Compound, Space group, System, Functional, Remark, Highest zone-center phonon frequency [cm-1], experiment
NaScAl4, Pm, -, PET-MAD-S 1.6 (machine-learned potential), without LO-TO splitting, 331, -
KScSn2O6, Amm2, -, SevenNet-l3i5 (machine-learned potential), without LO-TO splitting, 718, -
TiSiC2, R3m, -0.8% uniaxial strain along [0001], PET-OMAD-S (machine-learned potential), without LO-TO splitting, 750, -
SbGaB2N4, Amm2, -, MACE-MPA-0 (machine-learned potential), doubtful: it relaxed to a cell whose proportions differ from the given one's by over 8%; without LO-TO splitting, 849, -
NiAs-type SnCu, -, [0001] axis strained uniaxially by +1%, DFT (r2SCAN), without LO-TO splitting, 220, -
CaSrHf2O6, P4/mmm, -, MACE-MPA-0+D3(BJ) (machine-learned potential), without LO-TO splitting, 847, -
trigonal tellurium, P3_121, "biaxial ε_∥ = +0.75%, (0001) plane", r2SCAN+D3(BJ), without LO-TO splitting, 139, unstrained Te (P3221): highest zone-centre phonon 141 cm⁻¹ (Raman at room temperature)
SnC2O6, C2, -, DFT (PBEsol), without LO-TO splitting, 1125, -